Relaxed structures from a DFT study of interstitial Au in ZrO2 (Pca21)

They can include metastable forms and reference structures, such as a clean host or a free molecule. Learned potentials proposed many of the starting structures, and made any amorphous part.

A periodic cell (AuO64Zr32, charge -4, net moment 1 μB), relaxed in HSE06 with forces of up to 0.19 eV/Å left:
97
Lattice="10.5722 0 0 5.2861 -10.1442 0 5.2861 0 -10.1948" pbc="T T T"
Zr 16.122 -8.885 -10.183
Zr 10.884 -8.944 -10.088
Zr 8.065 -1.071 -10.103
Au 13.624 -8.369 -9.457
O 9.689 -0.189 -9.129
O 19.953 -9.963 -8.956
O 11.971 -5.264 -8.993
O 17.277 -5.245 -9.014
O 14.561 -4.953 -8.977
O 9.333 -4.851 -8.957
O 12.141 -0.131 -8.925
O 6.581 -0.414 -8.723
O 11.287 -2.896 -8.422
O 13.899 -2.241 -8.393
O 11.101 -7.951 -8.263
O 16.553 -7.994 -8.285
O 8.567 -7.188 -8.343
O 5.916 -2.981 -8.346
O 8.602 -2.255 -8.333
Zr 18.396 -8.945 -7.664
Zr 10.377 -6.184 -7.677
Zr 13.037 -3.951 -7.664
Zr 7.691 -3.934 -7.68
Zr 15.411 -6.421 -7.624
Zr 10.432 -1.258 -7.633
Zr 5.054 -1.234 -7.632
Zr 12.662 -8.869 -7.167
O 13.458 -6.913 -7.122
O 9.116 -10.007 -6.398
O 14.384 -10 -6.442
O 6.464 -5.324 -6.436
O 11.709 -5.167 -6.396
O 9.105 -4.888 -6.423
O 11.792 -0.232 -6.407
O 14.462 -4.782 -6.349
O 6.419 -0.321 -6.173
O 9.915 -7.21 -5.858
O 12.458 -2.862 -5.884
O 7.283 -8.036 -5.83
O 7.215 -2.946 -5.8
O 4.545 -2.246 -5.803
O 9.828 -2.212 -5.807
O 15.306 -7.24 -5.634
Zr 16.025 -9.034 -5.166
O 12.613 -8.188 -5.155
Zr 8.07 -6.279 -5.192
Zr 13.469 -6.298 -5.081
Zr 5.442 -3.966 -5.123
Zr 10.718 -3.877 -5.099
Zr 8.055 -1.204 -5.103
Zr 13.388 -1.233 -5.13
Zr 10.668 -8.909 -4.973
O 9.316 -10.049 -3.858
O 14.639 -9.996 -3.875
O 12.028 -5.263 -3.867
O 9.325 -4.89 -3.9
O 6.755 -5.308 -3.846
O 14.693 -4.954 -3.816
O 11.986 -0.246 -3.849
O 6.687 -0.259 -3.73
O 8.725 -7.359 -3.491
O 16.535 -8.06 -3.431
O 5.983 -2.878 -3.313
O 11.269 -2.896 -3.282
O 3.341 -2.248 -3.324
O 8.654 -2.179 -3.284
O 11.226 -8.005 -3.085
O 13.986 -7.245 -3.093
Zr 13.046 -8.964 -2.607
Zr 7.751 -8.949 -2.647
Zr 10.415 -6.225 -2.626
Zr 7.714 -3.827 -2.645
Zr 13.082 -3.91 -2.549
Zr 5.097 -1.17 -2.537
Zr 10.417 -1.169 -2.541
Zr 5.252 -6.435 -2.442
O 9.136 -9.915 -1.372
O 9.19 -4.735 -1.397
O 14.41 -9.973 -1.348
O 7.012 -7.495 -1.346
O 11.807 -5.241 -1.334
O 6.449 -5.052 -1.348
O 3.859 -4.9 -1.281
O 6.494 -0.185 -1.251
O 1.222 -0.139 -1.279
O 9.89 -7.132 -0.91
O 7.213 -2.818 -0.762
O 4.508 -2.221 -0.817
O 12.559 -7.948 -0.687
O 1.906 -2.854 -0.744
O 9.892 -2.152 -0.715
O 4.619 -7.238 -0.586
Zr 8.079 -6.011 -0.213
Zr 13.383 -6.228 -0.023
Zr 10.783 -3.872 -0.023
Zr 5.397 -3.821 -0.044
Zr 8.11 -1.141 -0.036

A periodic cell (AuO64Zr32, charge -5, net moment 2 μB), relaxed in HSE06 with forces of up to 0.20 eV/Å left:
97
Lattice="10.5722 0 0 5.2861 -10.1442 0 5.2861 0 -10.1948" pbc="T T T"
Zr 16.102 -8.891 -10.19
Zr 10.878 -8.952 -10.099
Zr 8.068 -1.046 -10.101
Au 13.599 -8.329 -9.452
O 9.689 -0.187 -9.117
O 11.962 -5.253 -9.016
O 17.287 -5.232 -9.019
O 14.567 -4.94 -8.96
O 9.325 -4.845 -8.965
O 19.945 -9.951 -8.945
O 12.134 -0.131 -8.925
O 6.574 -0.41 -8.715
O 8.56 -7.185 -8.35
O 11.281 -2.895 -8.411
O 13.892 -2.233 -8.378
O 11.099 -7.952 -8.277
O 16.537 -7.99 -8.298
O 5.92 -2.969 -8.306
O 8.598 -2.25 -8.332
Zr 18.385 -8.942 -7.674
Zr 10.384 -6.178 -7.707
Zr 13.036 -3.965 -7.686
Zr 7.691 -3.93 -7.676
Zr 15.378 -6.425 -7.634
Zr 10.426 -1.26 -7.627
Zr 5.046 -1.227 -7.621
Zr 12.644 -8.882 -7.162
O 13.434 -6.92 -7.117
O 9.094 -10.007 -6.39
O 14.367 -10.007 -6.429
O 6.457 -5.328 -6.448
O 11.702 -5.166 -6.411
O 9.107 -4.887 -6.432
O 11.779 -0.234 -6.407
O 14.451 -4.791 -6.346
O 6.403 -0.324 -6.155
O 7.26 -8.031 -5.856
O 9.914 -7.209 -5.897
O 12.455 -2.867 -5.883
O 7.219 -2.957 -5.791
O 4.544 -2.255 -5.797
O 9.825 -2.216 -5.802
O 15.289 -7.251 -5.637
Zr 16.013 -9.043 -5.166
Zr 8.068 -6.29 -5.217
O 12.594 -8.188 -5.148
Zr 13.456 -6.301 -5.079
Zr 5.445 -3.976 -5.122
Zr 10.72 -3.882 -5.101
Zr 8.047 -1.22 -5.074
Zr 13.386 -1.246 -5.126
Zr 10.637 -8.878 -4.939
O 9.334 -10.094 -3.856
O 14.634 -10.001 -3.868
O 6.738 -5.351 -3.866
O 12.017 -5.254 -3.883
O 9.302 -4.887 -3.91
O 11.986 -0.255 -3.854
O 14.688 -4.962 -3.819
O 6.693 -0.259 -3.718
O 8.758 -7.446 -3.579
O 16.531 -8.072 -3.439
O 6.003 -2.901 -3.316
O 11.273 -2.896 -3.284
O 3.349 -2.266 -3.322
O 8.664 -2.196 -3.268
O 11.227 -7.994 -3.067
O 13.986 -7.243 -3.092
Zr 7.752 -8.967 -2.65
Zr 13.034 -8.957 -2.599
Zr 10.357 -6.203 -2.601
Zr 7.747 -3.911 -2.625
Zr 13.08 -3.928 -2.557
Zr 5.117 -1.201 -2.541
Zr 10.404 -1.184 -2.528
Zr 5.259 -6.442 -2.449
O 9.152 -9.904 -1.371
O 7.019 -7.523 -1.362
O 6.428 -5.044 -1.353
O 14.414 -9.949 -1.343
O 11.85 -5.259 -1.337
O 3.87 -4.892 -1.286
O 9.338 -4.544 -1.323
O 1.236 -0.144 -1.286
O 6.497 -0.189 -1.248
O 9.904 -7.119 -0.904
O 1.923 -2.84 -0.753
O 4.517 -2.208 -0.808
O 12.557 -7.957 -0.674
O 7.224 -2.823 -0.737
O 9.93 -2.071 -0.66
O 4.624 -7.235 -0.589
Zr 8.129 -5.976 -0.311
Zr 13.381 -6.225 -0.038
Zr 10.818 -3.85 -0.011
Zr 5.401 -3.82 -0.041
Zr 8.115 -1.14 -0.033

A periodic cell (AuO64Zr32, charge -4, net moment 1 μB), relaxed in DD-RSH-CAM:
97
Lattice="10.5722 0 0 5.2861 -10.1442 0 5.2861 0 -10.1948" pbc="T T T"
Zr 16.126 -8.877 -10.16
Zr 10.874 -8.952 -10.069
Zr 8.061 -1.067 -10.096
Au 13.63 -8.371 -9.461
O 9.705 -0.207 -9.134
O 11.991 -5.239 -8.988
O 17.318 -5.209 -9.025
O 14.578 -4.965 -8.969
O 9.361 -4.868 -8.952
O 19.968 -9.98 -8.95
O 12.158 -0.099 -8.927
O 6.59 -0.41 -8.703
O 8.583 -7.208 -8.367
O 5.921 -2.969 -8.362
O 11.301 -2.871 -8.443
O 8.609 -2.273 -8.361
O 13.909 -2.251 -8.41
O 16.564 -7.966 -8.3
O 11.119 -7.933 -8.269
Zr 18.396 -8.938 -7.656
Zr 10.375 -6.184 -7.664
Zr 7.693 -3.927 -7.67
Zr 13.039 -3.941 -7.652
Zr 15.391 -6.427 -7.605
Zr 10.422 -1.262 -7.623
Zr 5.062 -1.234 -7.625
Zr 12.657 -8.871 -7.153
O 13.448 -6.912 -7.105
O 9.093 -10.026 -6.398
O 14.362 -10.021 -6.429
O 6.442 -5.31 -6.434
O 11.682 -5.141 -6.401
O 9.077 -4.912 -6.422
O 11.768 -0.218 -6.404
O 14.443 -4.79 -6.333
O 6.401 -0.308 -6.154
O 9.902 -7.227 -5.876
O 12.447 -2.841 -5.903
O 7.275 -8.02 -5.85
O 7.197 -2.927 -5.827
O 4.533 -2.259 -5.823
O 9.808 -2.239 -5.831
O 15.298 -7.265 -5.643
O 12.598 -8.178 -5.163
Zr 8.069 -6.284 -5.179
Zr 16.029 -9.04 -5.145
Zr 13.484 -6.308 -5.062
Zr 5.435 -3.963 -5.119
Zr 10.717 -3.871 -5.085
Zr 8.046 -1.206 -5.097
Zr 13.388 -1.238 -5.118
Zr 10.663 -8.902 -4.958
O 9.338 -10.069 -3.856
O 14.659 -10.011 -3.866
O 12.059 -5.245 -3.865
O 9.356 -4.911 -3.896
O 6.782 -5.285 -3.846
O 14.726 -4.979 -3.806
O 12.01 -0.228 -3.841
O 6.71 -0.248 -3.714
O 8.739 -7.381 -3.51
O 5.987 -8.038 -3.443
O 5.998 -2.863 -3.334
O 11.283 -2.875 -3.303
O 3.355 -2.271 -3.345
O 8.668 -2.203 -3.31
O 11.239 -7.987 -3.1
O 14.003 -7.271 -3.111
Zr 13.042 -8.963 -2.588
Zr 7.76 -8.942 -2.632
Zr 10.426 -6.227 -2.615
Zr 7.712 -3.819 -2.634
Zr 13.085 -3.904 -2.534
Zr 5.106 -1.173 -2.529
Zr 10.419 -1.173 -2.528
Zr 5.257 -6.442 -2.432
O 9.107 -9.951 -1.382
O 7.026 -7.475 -1.352
O 9.171 -4.746 -1.391
O 14.375 -10.003 -1.347
O 11.787 -5.225 -1.332
O 6.436 -5.043 -1.339
O 3.841 -4.913 -1.272
O 1.19 -0.122 -1.273
O 6.466 -0.168 -1.239
O 9.875 -7.151 -0.931
O 1.891 -2.832 -0.766
O 7.199 -2.798 -0.787
O 4.496 -2.24 -0.836
O 12.544 -7.929 -0.703
O 9.876 -2.168 -0.733
O 4.617 -7.262 -0.61
Zr 8.074 -6.009 -0.205
Zr 13.391 -6.235 -0.011
Zr 10.783 -3.865 -0.013
Zr 5.393 -3.816 -0.034
Zr 8.099 -1.144 -0.023

A periodic cell (AuO64Zr32, charge -5, net moment 2 μB), relaxed in DD-RSH-CAM with forces of up to 0.11 eV/Å left:
97
Lattice="10.5722 0 0 5.2861 -10.1442 0 5.2861 0 -10.1948" pbc="T T T"
Zr 16.106 -8.886 -10.167
Zr 10.868 -8.957 -10.082
Zr 8.065 -1.044 -10.094
Au 13.607 -8.332 -9.456
O 9.706 -0.207 -9.122
O 11.982 -5.228 -9.012
O 17.327 -5.194 -9.031
O 9.354 -4.861 -8.961
O 19.959 -9.966 -8.939
O 14.583 -4.953 -8.946
O 12.151 -0.098 -8.929
O 6.583 -0.406 -8.696
O 8.575 -7.203 -8.375
O 11.294 -2.869 -8.433
O 8.603 -2.267 -8.357
O 13.901 -2.244 -8.395
O 16.547 -7.962 -8.313
O 11.116 -7.935 -8.283
O 5.924 -2.957 -8.322
Zr 18.386 -8.934 -7.668
Zr 10.382 -6.179 -7.694
Zr 13.037 -3.956 -7.676
Zr 7.693 -3.923 -7.666
Zr 15.358 -6.431 -7.616
Zr 10.415 -1.267 -7.617
Zr 5.053 -1.228 -7.615
Zr 12.636 -8.886 -7.147
O 13.424 -6.92 -7.1
O 9.07 -10.026 -6.392
O 14.344 -10.028 -6.416
O 6.435 -5.313 -6.447
O 11.674 -5.139 -6.417
O 9.077 -4.913 -6.429
O 11.753 -0.22 -6.405
O 14.431 -4.8 -6.328
O 6.382 -0.311 -6.136
O 7.253 -8.017 -5.875
O 9.9 -7.224 -5.911
O 12.443 -2.847 -5.9
O 7.202 -2.938 -5.815
O 4.533 -2.267 -5.817
O 9.805 -2.242 -5.825
O 15.28 -7.275 -5.646
O 12.578 -8.177 -5.156
Zr 8.062 -6.296 -5.204
Zr 16.015 -9.048 -5.146
Zr 13.47 -6.312 -5.061
Zr 5.438 -3.973 -5.117
Zr 10.719 -3.875 -5.089
Zr 13.388 -1.251 -5.114
Zr 8.038 -1.221 -5.067
Zr 10.632 -8.871 -4.927
O 9.356 -10.112 -3.854
O 14.656 -10.016 -3.859
O 6.761 -5.328 -3.87
O 12.048 -5.234 -3.884
O 9.327 -4.902 -3.903
O 14.718 -4.985 -3.808
O 12.012 -0.236 -3.848
O 6.716 -0.25 -3.701
O 8.766 -7.463 -3.591
O 16.555 -8.048 -3.453
O 6.019 -2.887 -3.335
O 11.287 -2.877 -3.303
O 3.363 -2.288 -3.343
O 8.679 -2.216 -3.291
O 11.237 -7.977 -3.083
O 14.003 -7.268 -3.11
Zr 7.759 -8.96 -2.634
Zr 13.03 -8.955 -2.581
Zr 10.37 -6.205 -2.592
Zr 7.749 -3.907 -2.617
Zr 13.086 -3.922 -2.541
Zr 5.127 -1.205 -2.531
Zr 10.407 -1.188 -2.516
Zr 5.265 -6.448 -2.441
O 9.126 -9.936 -1.379
O 7.024 -7.512 -1.362
O 14.38 -9.975 -1.342
O 11.836 -5.247 -1.336
O 6.423 -5.038 -1.347
O 3.857 -4.905 -1.278
O 9.327 -4.552 -1.307
O 1.206 -0.127 -1.28
O 6.471 -0.173 -1.237
O 9.888 -7.137 -0.924
O 1.906 -2.822 -0.774
O 7.215 -2.804 -0.763
O 4.508 -2.228 -0.826
O 12.542 -7.939 -0.691
O 9.918 -2.082 -0.676
O 4.619 -7.258 -0.614
Zr 8.129 -5.976 -0.305
Zr 13.386 -6.229 -0.029
Zr 5.402 -3.817 -0.033
Zr 10.815 -3.848 -0.006
Zr 8.106 -1.145 -0.022
